Q: What does PW91 give for PbHfSrBaO6 (P42/mmc, tetragonal) (remark: doubtful: it includes the strain energy of another functional's geometry)?
A: The formation energy from the elements is -2.51 eV per atom.

Q: What does PET-OMat-S (machine-learned potential) give for Cu2PI (R-3m, rhombohedral)?
A: The formation energy from the elements is 0.14 eV per atom.

Q: What does MACE-MPA-0 (machine-learned potential) give for NbHf2Sc (Pmm2, orthorhombic)?
A: The formation energy from the elements is 0.08 eV per atom.

Q: What does DFT (PBEsol) give for In4GaSb5 (Imm2)?
A: The formation energy from the elements is -0.08 eV per atom.

Q: What does DFT (PBEsol) give for CaCr4S8 (R-3m) (spins ferromagnetic)?
A: The formation energy from the elements is -0.88 eV per atom.

Q: What does WC give for LiLa2ZnGa2 (P-6m2) (remark: doubtful: it includes the strain energy of another functional's geometry)?
A: The formation energy from the elements is -0.38 eV per atom.

Q: What does DFT (PBE) give for Ni3Cu3Sn2 (Pm) (remark: doubtful: it includes the strain energy of another functional's geometry)?
A: The formation energy from the elements is 0.03 eV per atom.

Q: What does PBE+U give for Ni3NF12 (Im-3m, cubic)?
A: The formation energy from the elements is -1.32 eV per atom.

Q: What does DFT (PBE) give for RuPbSe4 (Cmmm, orthorhombic)?
A: The formation energy from the elements is 0.06 eV per atom.

Q: What does DFT (PBEsol) give for ordered In0.25Ga0.75Sb (Amm2, orthorhombic)?
A: The formation energy from the elements is -0.09 eV per atom.

Q: What does MACE-MPA-0 (machine-learned potential) give for ordered In0.2Ga0.6Al0.2As (C2, monoclinic) (C2 order with 50% unlike pairs)?
A: The formation energy from the elements is -0.34 eV per atom.

Task: estimate the DFT (r2SCAN) result for Mn2Pd (P-3m1, trigonal) (remark: not the ground state; doubtful: it includes the strain energy of another functional's geometry).
Answer: formation energy from the elements -0.10 eV per atom

Q: What does DFT (PBE) give for TmNi2Ga2Al (P6/mmm)?
A: The formation energy from the elements is -0.60 eV per atom.

Task: estimate the PBE+U result for Pt2EuS3 (P41212, tetragonal).
Answer: formation energy from the elements -1.16 eV per atom

Task: estimate the PET-MAD-S 1.6 (machine-learned potential) result for AlGa2Sc3N6 (P3m1, trigonal).
Answer: formation energy from the elements -1.39 eV per atom

Q: What does DFT (PBEsol) give for In2PSb (P-4m2) (remark: doubtful: it includes the strain energy of another functional's geometry)?
A: The formation energy from the elements is -0.08 eV per atom.

Q: What does PET-OMat-S (machine-learned potential) give for Ti4ZrHfN6 (C2/m, monoclinic)?
A: The formation energy from the elements is -1.76 eV per atom.

Task: estimate the LAK result for RuHf2N3 (P-3m1, trigonal) (remark: doubtful: it includes the strain energy of another functional's geometry).
Answer: formation energy from the elements -1.12 eV per atom

Q: What does DFT (LDA) give for Pb3S2Se (P3m1, trigonal)?
A: The formation energy from the elements is -0.34 eV per atom.

Q: What does MACE-MPA-0 (machine-learned potential) give for PbSi5 (P3m1, trigonal)?
A: The formation energy from the elements is 0.22 eV per atom.

Task: estimate the DFT (PBEsol) result for Al4Ni3Co (Pm, monoclinic).
Answer: formation energy from the elements -0.54 eV per atom

Task: estimate the PBE+U result for Cr4ZrMg5O15 (Pmm2, orthorhombic).
Answer: formation energy from the elements -2.40 eV per atom

Task: estimate the DFT (PBEsol) result for TaBaNO2 (P4/mmm, tetragonal).
Answer: formation energy from the elements -2.46 eV per atom

Task: estimate the DFT (PBE) result for Zn3Cd2Mg2O7 (R3m, rhombohedral).
Answer: formation energy from the elements -1.61 eV per atom

Task: estimate the PET-OMat-S (machine-learned potential) result for GaTlSSe (P3m1, trigonal) (remark: doubtful: it includes the strain energy of another functional's geometry).
Answer: formation energy from the elements -0.32 eV per atom

Experimentally, PtAl2 (Fm-3m) has a formation enthalpy of -252 kJ/mol, or -0.8706 eV/atom (quoted from the de Boer and Pretorius compilations).
Task: estimate the DFT (PBE) result for PtAl2 (P4/mmm, tetragonal).
Answer: formation energy from the elements -0.59 eV per atom

Q: What does SCAN give for ordered Hf0.75Ti0.25O2 (Cmmm, orthorhombic) (remark: doubtful: it includes the strain energy of another functional's geometry)?
A: The formation energy from the elements is -3.65 eV per atom.

Task: estimate the DFT (PBEsol) result for CuHf (P-6m2, hexagonal).
Answer: formation energy from the elements 0.18 eV per atom

Q: What does DFT (PBEsol) give for Ti3VC2N2 (Cm)?
A: The formation energy from the elements is -1.32 eV per atom.

Task: estimate the r²SCAN+rVV10 result for W3MoS8 (P-6m2) (remark: doubtful: it includes the strain energy of another functional's geometry).
Answer: formation energy from the elements -0.99 eV per atom

Task: estimate the r²SCAN+rVV10 result for ordered Hf0.5Ti1.5AlC (P3m1, trigonal) (remark: doubtful: it includes the strain energy of another functional's geometry).
Answer: formation energy from the elements -0.80 eV per atom

Q: What does DFT (PBE) give for ordered Hg0.25Cd0.75S (P3m1, trigonal)?
A: The formation energy from the elements is -0.51 eV per atom.